Computed values

We ran rev-vdW-DF2 on Bi$_3$Se$_4$ (space group R-3m) (pressure: 0.5 GPa) and found that its density of states within about 0.2 eV of the Fermi energy is 0.422 states/eV per atom.
We ran DFT-r2SCAN on Zr$_4$Ir$_2$Co (space group R-3m) (biaxial ε$_∥$ = +2%, (0001) plane) and found that its net magnetization is 0.2 Bohr magnetons per atom.
When In$_2$AlGaTe$_4$ (space group Cm) is calculated with DFT-r2SCAN (remark: doubtful: it includes the strain energy of another functional's geometry), the formation energy from the elements is -0.4 eV/atom.
When LiAlO$_2$ (lithium aluminate) (space group Aem2) is calculated with DFT-PBEsol, the energy per atom referenced to the I-42d atomic arrangement is 88.76 meV/atom.
We ran rVV10 on CGa$_4$Cl$_6$O (space group R3m) and found that its calculated direct gap E$_g$,dir is 2.463 eV.
We ran PET-MAD-S 1.6 (machine-learned potential) on Cs$_2$SnCl$_5$Br (space group I4mm) and found that its G$_{VRH}$ is 6.18 GPa, its E$_{Hill}$ is 15.72 GPa, its elastic modulus C$_{11}$ is 20.79 GPa, its elastic modulus C$_{12}$ is 4.81 GPa, its elastic modulus C$_{13}$ is 9.10 GPa and its elastic modulus C$_{33}$ is 16.28 GPa.
We ran DFT (LDA) on Ba$_2$ZrTiO$_6$ (space group P4/mmm) and found that its formation energy from the elements is -3.6 eV/atom.
We ran PET-OMat-S (machine-learned potential) on Zr$_8$Co$_4$SnSb$_3$ (space group Cm) (remark: without LO-TO splitting) and found that its highest-frequency Γ mode without LO–TO splitting is 234 1/cm.
As measured, unstrained H4FeO2Cl2 (C2/m) has a volume of 12.57 Å³/atom (diffraction). When H$_4$FeO$_2$Cl$_2$ (space group C2/m) (-1.5% strain applied along the [001] axis) is calculated with DFT-r2SCAN, the V/N is 12 Å³ per atom.
When YMnNiP2 (space group I-4m2) is calculated with DFT-PBEsol, the formation energy from the elements is -1.0 eV/atom.
We ran DFT-HSE06 on FeBr$_3$ (iron(III) bromide) (space group R-3) (pressure: 1 GPa) and found that its calculated E$_g$ is 2.4 eV.
When orthorhombic strontium molybdate(IV) (biaxial ε$_∥$ = +0.8%, (001) plane) is calculated with EV93, the calculated E$_g$ is 0.0 eV.
In experiments on TaS2 (Fmm2) at ambient pressure, the volume is 35.06 Å³/atom (diffraction). We ran r2SCAN+rVV10 on TaS2 (space group R3m) (at 6 GPa) and found that its V/N is 18 Å³ per atom.
When NiAg$_2$CuO$_4$ (space group P2/m) is calculated with CHGNet 0.3.0 (machine-learned potential), the V/N is 12 Å³ per atom.
When Ag$_2$HfSe$_3$ (space group C2/m) is calculated with DFT-HSE06, the calculated E$_g$ is 1.6 eV.
We ran HSE06+D3(BJ) on C6H8P2O4 (space group P21/c) and found that its calculated direct gap E$_g$,dir is 3.760 eV.